Computed values

## V2Rh (I4/mmm)
SevenNet-0 (machine-learned potential) results
remark: without LO-TO splitting
top zone-centre optical mode: 275 1/cm

## LaTaN2O (Fmmm)
r²SCAN results
cell volume per atom: 13.2 Å³ per atom

## VMo4S4Se6 (P3m1)
MGGAC results
density of states within about 0.4 eV of the Fermi energy: 0.495 states/eV per atom
near-E_F spin polarization: 20.46 %
maximum spin magnetic moment on a single atom: 1.262 μ_B

## Pt2CuAgGa4 (Pm)
GGA-PBEsol results
average distance from the Cu site to its 10 nearest neighbors: 2.721 Å

## Mg2SiGeP2As2 (C2), C2 order with 67% unlike pairs
r²SCAN results
cell volume per atom: 22.6 Å³ per atom

## TaMn3Pd12 (P4/mmm)
r²SCAN results
formation energy from the elements: -0.43 eV per atom

## Hf7Mo (I4/mmm)
OFR2 results
density of states within about 0.2 eV of the Fermi energy: 1.508 states/eV per atom

## Na2MnSiSe4 (P-4)
TASK results
magnetic moment: 0.00 μ_B/atom

## Nb3Au (Pm-3n), -2.4% biaxial strain in the (001) plane
SevenNet-l3i5 (machine-learned potential) results
cell volume per atom: 17.7 Å³ per atom
experiment: unstrained Nb3Au (Pm-3n): volume = 17.56 Å³/atom (diffraction)

## MgGeN2 (Cm)
r²SCAN results
length of lattice vector a: 10.55 Å
unit cell dimension b: 3.150 Å
lattice constant c: 5.733 Å
crystal density: 4.404 g/cm3
average nearest-neighbor distance: 1.888 Å
β angle of the conventional unit cell: 98.59 degrees
experiment: MgGeN2 (Pna21): density = 4.41 g/cm³ (X-ray density, X-ray powder diffraction)

## GeHf4C4Sn (I-4)
revTPSS results
remark: doubtful: it includes the strain energy of another functional's geometry
formation energy from the elements: 0.04 eV per atom

## LaMnRuP2 (C2)
SevenNet-l3i5 (machine-learned potential) results
formation energy from the elements: -0.96 eV per atom

## VMo3S7Se (Cm), -2% uniaxial strain along [001]
optB88-vdW results
density of states within about 0.4 eV of the Fermi energy: 0.320 states/eV per atom

## Zr2Co3Ni (R-3m)
GGA-PBEsol results
cell volume per atom: 13.2 Å³ per atom

## Rb2KCu3Bi2 (R-3m)
r²SCAN results
50th-percentile optical transition energy: 3.067 eV

## BaSrCdLaTe4 (Imma), Imma order with 100% unlike pairs
SevenNet-0 (machine-learned potential) results
G_Hill: 12.65 GPa
Hill-averaged Young's modulus: 33.78 GPa
maximum zone-centre vibrational frequency of the computational cell: 114.6 1/cm
energy relative to the P2/m ordering: 12.44 meV per atom
Hill-averaged Poisson ratio: 0.335
polycrystalline longitudinal sound velocity: 3.013 km s⁻¹